DFT results

Formula; Space group; System; Theory; Result; experiment
ThRh3C; Pm-3m, no. 221; -; r²SCAN; "density 12.02 g/cm³; energy above competing phases 226 meV/atom; cohesive energy 6.42 eV/atom; states at Fermi level 1.08 per eV per atom"; -
CuIn2P5; I-4, no. 82; -; r²SCAN; energy of formation -0.19 eV/atom; -
SrGaSiH; P3m1; temperature: 600, doping: 20; scattering in proportion to the density of states in r²SCAN with spin-orbit coupling; "Seebeck coefficient with 10²⁰ electrons per cm³ at 600 K, with scattering in proportion to the density of states -152 μV/K; Seebeck coefficient with 10²⁰ holes per cm³ at 600 K, with scattering in proportion to the density of states 98 μV/K"; -
LiCuAl5; P4/mmm, no. 123; -; r²SCAN, for the best-conducting or the mean polarisation; energy of the lowest plasmon for the best-conducting or the mean polarisation 15.18 eV; -
Y3Au3Sb4; I-43d, no. 220; -; r²SCAN, at 300 K with vibrations; volume at 300 K with vibrations by r2SCAN 24.61 Å³ per atom; volume = 23.66 Å³/atom (diffraction)
zircon-type YPO4; -; -; r²SCAN; "electronic permittivity 3.12; lowest optical vibration at Γ 116 cm⁻¹; highest vibration at Γ, with the longitudinal shift 1184 cm⁻¹"; -
LiIr; P63/mmc, no. 194; -; phonons alone in r²SCAN, at 300 K; mean free path of electrons at 300 K in r2SCAN 7.9 nm; -
LiScMgSb2; P3m1, no. 156; -; r²SCAN; "density 4.32 g/cm³; energy above competing phases 67 meV/atom; cohesive energy 3.28 eV/atom"; -
BiCuO2; P21/m, no. 11; -; PBEsol; volume 15.9 Å³/atom; -
Sr3WP4; I-43m; -; PBE; "electron mass in the lightest direction 0.21 mₑ; electron mass in the heaviest direction 0.21 mₑ; density-of-states mass of the electrons 0.44 mₑ; electrons' distance to the next band at their edge 0.00 eV; electrons' least distance to the next band, among the states near their edge 0.00 eV; hole mass in the lightest direction 0.48 mₑ"; -
Tc2OsC; P-6m2, no. 187; -; r²SCAN; theoretical band gap 0.00 eV; -
Zr3Co; Cmcm; -; r²SCAN; "largest atomic moment 0.86 μB; magnetisation 0.00 T; size of the spin polarisation at Fermi level 0.0 %; lead of parallel spins over the best other order -14 meV per magnetic atom"; -
TlAuCl4; C2/c, no. 15; -; HSE06; theoretical least direct gap 2.41 eV; -
KAuZn2; R-3m; -; LDA; volume 24.0 Å³/atom; -
K4Cu2Te5; Imm2; compare: mixture; LDA against the same mixture; energy in LDA above the mixture of its competing phases 15 meV per atom; -
SrLu2Po4; P2/m, no. 10; -; r²SCAN+rVV10; energy of formation -1.34 eV/atom; -
YCuSi; P63/mmc, no. 194; -; PBEsol; rise of pressure for each kelvin at fixed volume and 300 K by PBEsol 2.54 MPa/K; -
MoO3; Pm-3m, no. 221; gap: HSE06, wavelength: 589, thickness: 500; an independent-particle absorption spectrum (r²SCAN, shifted to HSE06's gap); "theoretical height of the onset of absorption above the band gap 1.10 eV; spread of the onset of absorption between polarisations 0.00 eV; absorption coefficient at 589 nm 35.51 per μm; limiting solar efficiency of a film 500 nm thick 7.6 %; refractive index at 589 nm 4.40; birefringence at 589 nm 0.000"; MoO3 (Pnma): refractive index = 2.3
Li5Pt2; P4/mbm, no. 127; -; LDA; energy of formation -0.45 eV/atom; -
Li2MgSiS4; I-4, no. 82; -; time-dependent LDA; main peak of electron energy loss by TDDFT 17.7 eV; -
HgMoO4; C2/c, no. 15; -; r²SCAN, averaged at 300 K; mean hole mass 1.62 mₑ; -
MgRh2In; Fm-3m; -; r²SCAN; "density 9.20 g/cm³; energy above competing phases -26 meV/atom; cohesive energy 4.35 eV/atom; states at Fermi level 0.32 per eV per atom"; -
chalcopyrite BeSiP2; -; -; r²SCAN, averaged at 300 K; mean hole mass 0.43 mₑ; -
orthorhombic Ga2Se3; Imm2; -; HSE06; "theoretical least direct gap 1.68 eV; density 4.88 g/cm³; energy above competing phases 6 meV/atom"; Ga2Se3 (α, sphalerite, F-43m): smallest direct gap = 2.1 eV